Calculated properties

| formula | case | functional | volume [Å³/atom] | expt. |
|---|---|---|---|---|
| δ-NbN | at 1.5 GPa | DFT-PBE | 11.0 | NbN (Fm-3m) at ambient pressure: volume = 10.57 Å³/atom (diffraction) |